Task: estimate the DFT-PBE result for Zr2Ti3N5 (space group R-3m) (-0.5% biaxial strain in the (0001) plane).
Answer: out-of-plane strain ε⊥ for the (0001) orientation 0.400 %

Q: What does DFT (LDA) give for Au3In (space group Pm-3m) (remark: without LO-TO splitting)?
A: The maximum zone-center phonon frequency (no LO-TO splitting) is 144 cm-1.

Task: estimate the DFT (LDA) result for BaBiO2Cl (space group No. 63) (-2% (001) biaxial strain).
Answer: V/N 19.8 Å³/atom

Task: estimate the PET-MAD-S 1.6 (machine-learned potential) result for Ge4Se3S (space group No. 2) (remark: doubtful: it includes the strain energy of another functional's geometry).
Answer: formation energy per atom -0.19 eV atom⁻¹

Q: What does DFT-PBE give for KLaSn2O6 (potassium lanthanum tin oxide) (space group No. 38) (+1% (010) biaxial strain)?
A: The longest K bond length in the first coordination shell is 3.148 Å and the out-of-plane strain ε⊥ for the (010) orientation is -0.614 %.

Q: What does HSE06@PBE give for AsTaF8 (space group Cmmm) (at 1.5 GPa)?
A: The calculated energy band gap is 4.24 eV.

Q: What does DFT-PBEsol give for NaPt2S3 (sodium platinum sulfide) (space group No. 166)?
A: The V/N is 20.3 Å³/atom.

Q: What does DFT-PBE give for HfTiN2 (space group P4/mmm) (remark: without LO-TO splitting)?
A: The maximum zone-center phonon frequency (no LO-TO splitting) is 545 cm-1.

In the lab, Ni2In (P63/mmc) at ambient pressure shows a volume of 12.97 Å³/atom (diffraction).
Q: What does DFT-PBE give for hexagonal Ni2In (at p = 16 GPa)?
A: The V/N is 12.9 Å³/atom.

Task: estimate the DFT (LDA) result for Ge2BiGaS5 (space group No. 156) (remark: doubtful: it relaxed to a cell whose proportions differ from the given one's by over 8%).
Answer: V/N 19.7 Å³/atom

Q: What does SevenNet-l3i5+D3(BJ) (machine-learned potential) give for beta-Ge3N4 (space group P63/m) (started as P63)?
A: The V/N is 12.5 Å³/atom.

Q: What does DFT-PBEsol give for CSi7 (space group Cm)?
A: The D(E) averaged from about 0.2 eV below to about 0.2 eV above EF is 0.104 states/eV per atom.

Q: What does GFN1-xTB (tight binding) give for AlB3N3P (space group No. 44) (at p = 3 GPa)?
A: The calculated energy band gap is 1.74 eV.

Task: estimate the PBE+D3(BJ) result for Ag5F3I2 (space group No. 71).
Answer: cell parameter a 3.985 Å, b 5.411 Å, cell parameter along the c axis 17.93 Å, D_calc 7.303 g/cm³, average distance from each atom to its closest neighbor 2.520 Å and min. F–1NN distance 2.348 Å

Experiment gives LuN (Fm-3m) a volume of 13.53 Å³/atom (diffraction).
Q: What does DFT (LDA) give for LuN (lutetium nitride) (space group No. 225)?
A: The V/N is 12.6 Å³/atom.

In experiments on AlN (P63mc), the volume is 10.43 Å³/atom (diffraction).
Q: What does DFT-PBE give for wurtzite AlN (space group P63mc)?
A: The V/N is 10.6 Å³/atom.

As measured, Y (P63/mmc) has a volume of 33.79 Å³/atom (diffraction).
Q: What does DFT-PBEsol give for hcp Y (space group No. 194)?
A: The V/N is 31.2 Å³/atom.

Task: estimate the DFT-PBEsol result for the Co-In compound Co2In (space group No. 194) (at p = 16 GPa).
Answer: D(E) averaged from about 0.2 eV below to about 0.2 eV above EF 1.655 states/eV per atom, spin polarization ratio near the Fermi energy -67.96 % and maximum site-projected spin moment 1.381 Bohr magnetons

Task: estimate the DFT-PBEsol result for NiAs-type MoN (space group P63/mmc) (+0.5% uniaxial strain along [0001]).
Answer: wavenumber of the lowest-lying optical phonon at the Brillouin zone centre (negative if imaginary) 118.5 cm-1

Q: What does HSE06@PBE give for InB5N3P3 (space group No. 38)?
A: The calculated energy band gap is 0.97 eV.

Task: estimate the DFT (LDA) result for a nanosheet of Bi2S3 (bismuth sulfide) (remark: without LO-TO splitting).
Answer: maximum zone-center phonon frequency (no LO-TO splitting) 273 cm-1

Task: estimate the PBEsol+D3(BJ) result for Zn2PCl (space group No. 156) (+0.75% (0001) biaxial strain).
Answer: strain energy per atom 1.138 meV per atom and mean in-plane stress σ∥ (positive = tensile) 1.153 GPa

Q: What does DFT-PBE give for Pb2HfTiO6 (lead hafnium titanium oxide) (space group No. 87) (remark: doubtful)?
A: The harmonic mean of the directional hole effective masses is 0.720 m_e.

Experimentally, Rb2Se (Fm-3m) has a volume of 42.97 Å³/atom (diffraction).
Task: estimate the PET-OMAD-S (machine-learned potential) result for cubic Rb2Se.
Answer: V/N 41.9 Å³/atom